As<sub>3</sub>Ba<sub>2</sub>Mn<sub>2</sub>PRh<sub>2</sub> (C2, No. 5), at 4.5 GPa; r2SCAN; unit cell dimension a: 5.648 Å; unit-cell parameter b: 12.18 Å; cell parameter along the c axis: 5.652 Å; theoretical density: 7.229 g cm⁻³; nearest-neighbor distance averaged over all atoms: 2.501 Å
MnSe (P-3m1, No. 164), +2% biaxial strain in the (0001) plane; r2SCAN+rVV10; unit cell dimension a: 4.300 Å; cell parameter along the c axis: 6.188 Å; theoretical density: 4.489 g cm⁻³; nearest-neighbor distance averaged over all atoms: 2.546 Å; shortest Mn nearest-neighbour distance: 2.546 Å; distance from Mn to its farthest first-shell neighbor: 3.131 Å; vs expt.: MnSe (P-3m1): a = 4.3 Å (film, 1 layer, low-temperature STM); unstrained MnSe (cubic, Fm-3m): density = 5.45 g/cm³ (298 K)
CrO (P4<sub>2</sub>/mmc, No. 131); PBEsol; unit cell dimension a: 2.824 Å; cell parameter along the c axis: 5.434 Å; theoretical density: 5.210 g cm⁻³; nearest-neighbor distance averaged over all atoms: 1.959 Å; shortest O nearest-neighbour distance: 1.959 Å; distance from O to its farthest first-shell neighbor: 1.959 Å
AlGaMg<sub>4</sub>Pd<sub>2</sub> (P-6m2, No. 187); r2SCAN; unit cell dimension a: 4.384 Å; cell parameter along the c axis: 8.598 Å; theoretical density: 4.719 g cm⁻³; nearest-neighbor distance averaged over all atoms: 2.694 Å
H<sub>2</sub>ILi (P2<sub>1</sub>/m, No. 11); rev-vdW-DF2; unit cell dimension a: 4.123 Å; unit-cell parameter b: 4.137 Å; cell parameter along the c axis: 9.454 Å; theoretical density: 2.798 g cm⁻³; nearest-neighbor distance averaged over all atoms: 1.797 Å; lattice angle β of the conventional cell: 90.19 deg
Ru6Cu2IrCo6 (Cm), +1.6% uniaxial strain along [001]; r2SCAN (remark: not the ground state); unit cell dimension a: 4.547 Å; unit-cell parameter b: 7.848 Å; cell parameter along the c axis: 10.85 Å; theoretical density: 11.10 g cm⁻³; nearest-neighbor distance averaged over all atoms: 2.583 Å; shortest Co nearest-neighbour distance: 2.558 Å
AlIn<sub>2</sub>Sb<sub>3</sub> (I4/mmm, No. 139), +3% uniaxial strain along [110]; r2SCAN; unit cell dimension a: 4.275 Å; cell parameter along the c axis: 17.83 Å; theoretical density: 6.341 g cm⁻³; nearest-neighbor distance averaged over all atoms: 2.905 Å; shortest In nearest-neighbour distance: 2.974 Å; distance from In to its farthest first-shell neighbor: 3.081 Å
Pd2Ni (Pnma), spins ferromagnetic; r2SCAN; unit cell dimension a: 5.325 Å; unit-cell parameter b: 3.882 Å; cell parameter along the c axis: 7.953 Å; theoretical density: 10.97 g cm⁻³; nearest-neighbor distance averaged over all atoms: 2.593 Å
FeSi<sub>5</sub> (I4/mcm, No. 140), -3% biaxial strain in the (001) plane; r2SCAN; unit cell dimension a: 5.641 Å; cell parameter along the c axis: 9.299 Å; theoretical density: 4.406 g cm⁻³; nearest-neighbor distance averaged over all atoms: 2.337 Å; shortest Si nearest-neighbour distance: 2.325 Å; distance from Si to its farthest first-shell neighbor: 2.682 Å
GeNiZr (Pnma, No. 62), +3% uniaxial strain along [100]; r2SCAN; unit cell dimension a: 6.757 Å; unit-cell parameter b: 3.844 Å; cell parameter along the c axis: 7.287 Å; theoretical density: 7.811 g cm⁻³; nearest-neighbor distance averaged over all atoms: 2.523 Å; shortest Ni nearest-neighbour distance: 2.400 Å; vs expt.: GeNiZr (Pnma): a = 6.553, b = 3.883, c = 7.36 Å (quoted from experiment, on the paper's own axes)
O<sub>7</sub>Sn<sub>2</sub>Sr<sub>3</sub> (Cmcm, No. 63); r2SCAN; unit cell dimension a: 20.59 Å; unit-cell parameter b: 5.807 Å; cell parameter along the c axis: 5.731 Å; theoretical density: 5.935 g cm⁻³; nearest-neighbor distance averaged over all atoms: 2.157 Å; vs expt.: a = 20.688, b = 5.736, c = 5.71 Å (diffraction, on the paper's own axes)
S<sub>2</sub>Se<sub>2</sub>Sn<sub>2</sub>Te<sub>2</sub>Ti (C2/m, No. 12), -2% biaxial strain in the (100) plane; r2SCAN+D3(BJ); unit cell dimension a: 14.45 Å; unit-cell parameter b: 3.627 Å; cell parameter along the c axis: 9.292 Å; theoretical density: 5.395 g cm⁻³; nearest-neighbor distance averaged over all atoms: 2.605 Å; shortest Se nearest-neighbour distance: 2.578 Å